Computed values

DFT-PBE run on GaAl4P5 (space group Imm2, #44), neutral P_Al defect (site 2 of 2), relative to the pure elements, supercell of 30 atoms finished: defect formation energy = 2.98 eV
r²SCAN+D3(BJ) run on SiP2 (space group Pbam, #55), isolated sheet, 3-layer-thick film finished: electron affinity = 4.22 eV
DFT-PBE run on rh-In2O3(10-11) surface, 9.2-Å-thick slab finished: ionization potential (IP) = 6.58 eV [experimental value: In2O3 (Ia-3): ionisation energy = 8.15 eV]
MACE-MPA-0 (machine-learned potential) run on PdNiSi2 (space group P21/m, #11) finished: formation energy from the elements = -0.52 eV per atom
DFT-PBE run on Ru2Rh(001) surface (space group Cmcm, #63), 10.7-Å-thick slab finished: work function φ = 5.12 eV
PW91 run on Cu2SnS3(010) surface (space group Cc, #9), 17.5-Å-thick slab finished: ionization potential (IP) = 4.84 eV [experimental value: Cu2SnS3 (Cc): ionisation energy = 5.18 eV (powder, photoemission yield spectroscopy)]
DFT-HSE06 run on rhombohedral Sb2Se3 finished: calculated band-gap energy = 0.28 eV [experimental value: Sb2Se3 (orthorhombic, Pnma): band gap = 1.2 eV]
BLYP run on Cu5Zn(10-10) surface (space group P-3m1, #164), 4.4-Å-thick slab finished: work function φ = 4.07 eV
DFT-PBEsol run on In (space group R-3m, #166), neutral H_i defect, relative to the pure elements, supercell of 27 atoms finished: defect formation energy = 0.81 eV
DFT-r2SCAN run on K4Br3Cl (space group Im-3m, #229), O_Br defect, site fraction 1/12 (remark: doubtful: it includes the strain energy of another functional's geometry) finished: substitution energy = 2.93 eV
DFT (LDA) run on AlIn2B3N6 (space group P31m) finished: calculated band-gap energy = 2.13 eV
DFT-PBEsol run on TaC, (110)-oriented slab, ~8 Å thick, outermost Ta replaced by Ti finished: work function φ = 3.78 eV
DFT-PBE run on Nb3As3I2Br (space group Cm, #8) finished: volume = 25.6 Å3/atom
DFT (LDA) run on HfZrS2Se2 (space group C2, #5) finished: formation energy from the elements = -1.19 eV per atom
DFT (LDA) run on MoN (space group P63/mmc, #194) finished: unit-cell parameter a = 2.820 Å, lattice constant c = 11.26 Å, ρ_calc = 9.420 g/cm^3, average distance from each atom to its closest neighbor = 2.137 Å, shortest nearest-neighbor distance = 2.122 Å [experimental value: MoN (hexagonal): density = 9.2 g/cm³ (298 K)]
PET-MAD-S 1.6 (machine-learned potential) run on HfTiGe2Si2 (space group C2) (remark: without LO-TO splitting) finished: highest phonon wavenumber at q = 0 (without LO–TO splitting) = 352 cm^-1
DFT (LDA) run on K5AuPAs (space group P63mc, #186), neutral v_As defect, calculated in a cell of 32 atoms finished: largest atomic shift in the host crystal = 0.479 Å
DFT-r2SCAN run on Pd4S (space group P-421c, #114), P_S defect, site fraction 1/8 finished: unit-cell parameter a = 5.147 Å, lattice constant c = 5.613 Å, average of the 8 shortest interatomic distances from the doping site = 2.381 Å, per-atom volume change ΔV/V_0 = -0.147 %
HSE06@PBE run on M'-type YTaO4 finished: calculated band-gap energy = 5.94 eV [experimental value: band gap = 5.1 eV (powder, absorption edge and luminescence excitation)]
DFT-r2SCAN run on FeB-type MnB (space group Pnma), (001) surface, 4.1 Å film finished: electronic density of states near the Fermi level (within about 0.2 eV) = 0.573 states/eV per atom, spin polarization around the Fermi energy = -47.48 %, largest on-site spin moment = 3.455 μB
DFT-PBE run on Al6C3N2 (space group R-3m, #166), neutral v_Al defect (next to 1 C and 3 N), relative to the pure elements, supercell of 33 atoms finished: defect formation energy = 5.37 eV
optB86b-vdW run on TiTaSi2 (space group R-3m), (11-20) surface, 7.2 Å film finished: calculated band-gap energy = 0.00 eV
HSE06@PBE run on zircon-type LuPO4(110) surface (space group I41/amd, #141), 9.6-Å-thick slab finished: ionization potential (IP) = 8.83 eV
DFT-PBEsol run on FeGa3(001) surface (space group P42/mnm, #136), 9.7-Å-thick slab finished: E_surf = 1.93 J m-2